Task: estimate the DFT (PBEsol) result for YAlO$_3$ (yttrium aluminum oxide) (space group R$\bar{3}$c).
Answer: formation energy from the elements -3.4 eV atom⁻¹
As measured, YAlO3 (perovskite, Pnma) has a formation enthalpy of -1813.4 kJ/mol, or -3.7589 eV/atom (298 K).

Task: estimate the PET-OMat-S (machine-learned potential) result for FeSe$_2$ (iron selenide) (space group P$\bar{3}$m1) (remark: not the ground state; doubtful: it includes the strain energy of another functional's geometry).
Answer: formation energy from the elements -0.2 eV atom⁻¹
Measurements on FeSe2 (phase not stated) find a formation enthalpy of -108.7 kJ/mol (298.15 K, derived from measured decomposition enthalpy at 857 K, decomposition calorimetry).

Q: What does SevenNet-0 (machine-learned potential) give for In$_2$Ga$_3$AlP$_6$ (indium gallium aluminum phosphide) (space group P3m1)?
A: The formation energy from the elements is -0.4 eV atom⁻¹.

Task: estimate the DFT-LDA result for Bi6TeSe5 (space group P3m1) (remark: doubtful: it includes the strain energy of another functional's geometry).
Answer: formation energy from the elements -0.3 eV atom⁻¹

Q: What does SCAN give for MgZn3S2Se2 (space group P3m1) (remark: doubtful: it includes the strain energy of another functional's geometry)?
A: The formation energy from the elements is -1.0 eV atom⁻¹.

Q: What does DFT (PBE) give for LuGaO$_3$ (lutetium gallium oxide) (space group I4/mcm)?
A: The formation energy from the elements is -2.6 eV atom⁻¹.

Q: What does PET-OMat-S (machine-learned potential) give for intermetallic Fe$_5$Co$_3$PtNi (space group Amm2)?
A: The formation energy from the elements is 0.0 eV atom⁻¹.

Task: estimate the DFT (PBEsol) result for ordered Hg$_{0.8}$Cd$_{0.2}$Se$_{0.2}$Te$_{0.8}$ (space group R3m).
Answer: formation energy from the elements -0.2 eV atom⁻¹

Task: estimate the PET-OMAD-S+D3(BJ) (machine-learned potential) result for cubic BaCl$_2$ (space group Fm$\bar{3}$m).
Answer: formation energy from the elements -2.7 eV atom⁻¹
In the lab, BaCl2 (Pnma) shows a formation enthalpy of -860.1 kJ/mol, or -2.971 eV/atom (298.15 K).

Task: estimate the DFT-LDA result for cubic NaMgF$_3$.
Answer: formation energy from the elements -3.6 eV atom⁻¹
Experimentally, NaMgF3 (Pnma) has a formation enthalpy of -1716 kJ/mol (298 K).

Task: estimate the DFT (PBEsol) result for TiTaNb2Ru4 (space group Amm2).
Answer: formation energy from the elements -0.4 eV atom⁻¹

Task: estimate the r2SCAN meta-GGA result for Zr$_2$HfSiO$_8$ (space group Cmmm) (remark: doubtful: it includes the strain energy of another functional's geometry).
Answer: formation energy from the elements -3.4 eV atom⁻¹

Task: estimate the DFT-LDA result for Au4AgPdSn2 (space group R3m) (remark: doubtful: it includes the strain energy of another functional's geometry).
Answer: formation energy from the elements -0.1 eV atom⁻¹

Task: estimate the r²SCAN+rVV10 result for Co3Cu3Sn2 (space group R3m) (remark: doubtful: it includes the strain energy of another functional's geometry).
Answer: formation energy from the elements 0.2 eV atom⁻¹

Task: estimate the SevenNet-l3i5 (machine-learned potential) result for Y$_2$O$_3$ (yttrium oxide) (space group Pccn).
Answer: formation energy from the elements -3.4 eV atom⁻¹
Experimentally, Y2O3 (Ia-3) has a formation enthalpy of -1906.7 kJ/mol.

Q: What does AM05 give for TaNb$_2$P$_3$ (tantalum niobium phosphide) (space group P$\bar{3}$m1) (remark: doubtful: it includes the strain energy of another functional's geometry)?
A: The formation energy from the elements is -0.6 eV atom⁻¹.

Task: estimate the SevenNet-l3i5 (machine-learned potential) result for Bi$_2$RuAlO$_6$ (bismuth ruthenium aluminum oxide) (space group P4/mmm).
Answer: formation energy from the elements -1.3 eV atom⁻¹

Task: estimate the DFT (PBE) result for alpha-Zn$_3$P$_2$ (space group P4$_2$/nmc) (remark: doubtful: it includes the strain energy of another functional's geometry).
Answer: formation energy from the elements -0.2 eV atom⁻¹
Measurements on Zn3P2 (P42/nmc) find a formation enthalpy of -159.1 kJ/mol (298 K).

Q: What does r2SCAN meta-GGA give for cubic perovskite BaMoO3 (space group Pm-3m) (remark: doubtful: it includes the strain energy of another functional's geometry)?
A: The formation energy from the elements is -2.7 eV atom⁻¹.
Measurements on it find a formation enthalpy of -1228 kJ/mol (cubic perovskite, powder, 298.15 K, oxygen bomb calorimetry).

Task: estimate the AM05 result for MgSiN$_2$ (space group R3m).
Answer: formation energy from the elements -1.0 eV atom⁻¹

Q: What does DFT (PBEsol) give for Pb$_2$HfSnO$_6$ (lead hafnium tin oxide) (space group P4/mmm)?
A: The formation energy from the elements is -2.1 eV atom⁻¹.

Task: estimate the r2SCAN meta-GGA result for HfSiCN (space group R3m) (remark: doubtful: it includes the strain energy of another functional's geometry).
Answer: formation energy from the elements -0.5 eV atom⁻¹

Task: estimate the DFT (PBEsol) result for AuCuSn8 (space group C222).
Answer: formation energy from the elements -0.1 eV atom⁻¹

Q: What does DFT (PBE) give for BaZrTe3 (space group P63/mmc)?
A: The formation energy from the elements is -1.2 eV atom⁻¹.

Q: What does DFT (PBE) give for ordered In$_{0.5}$AlGa$_{0.5}$O$_3$ (space group Cm)?
A: The formation energy from the elements is -2.3 eV atom⁻¹.

Q: What does SevenNet-0+D3(BJ) (machine-learned potential) give for lithium strontium indium telluride (Li3SrInTe4) (space group P-43m)?
A: The formation energy from the elements is -0.7 eV atom⁻¹.

Task: estimate the DFT (PBE) result for Cd$_7$S$_2$Se$_5$ (space group R$\bar{3}$m).
Answer: formation energy from the elements -0.5 eV atom⁻¹

Task: estimate the DFT (PBEsol) result for PbSi$_2$C$_3$ (space group P3m1).
Answer: formation energy from the elements 0.5 eV atom⁻¹

Q: What does PET-OMat-S+D3(BJ) (machine-learned potential) give for CaCdCl$_4$ (calcium cadmium chloride) (space group C2/m)?
A: The formation energy from the elements is -2.0 eV atom⁻¹.

Task: estimate the SCAN result for Al$_2$GaN$_3$ (aluminum gallium nitride) (space group P3m1) (remark: doubtful: it includes the strain energy of another functional's geometry).
Answer: formation energy from the elements -1.3 eV atom⁻¹

Task: estimate the PET-OMAD-S (machine-learned potential) result for HfCl$_3$ (hafnium chloride) (space group C2/m) (remark: doubtful: it includes the strain energy of another functional's geometry).
Answer: formation energy from the elements -1.7 eV atom⁻¹
Experiment gives HfCl3 (phase not stated) a formation enthalpy of -778 kJ/mol.

Task: estimate the PET-MAD-S 1.6+D3(BJ) (machine-learned potential) result for ordered InSe$_{0.75}$S$_{0.25}$ (space group P3m1).
Answer: formation energy from the elements -0.7 eV atom⁻¹